As measured, Ca4GdO(BO3)3 (Cm) has a static permittivity of 9.4 (along a, capacitance at 100 kHz).
Q: What does B3LYP give for GdCOB in No. 8?
A: The static dielectric constant is 10.6.

As measured, Dy3Ga5O12 (Ia-3d) has a static permittivity of 12.15 (ceramic, at 14.6 GHz).
Q: What does r2SCAN+D3 give for dysprosium gallium garnet in No. 230?
A: The static dielectric constant is 12.3.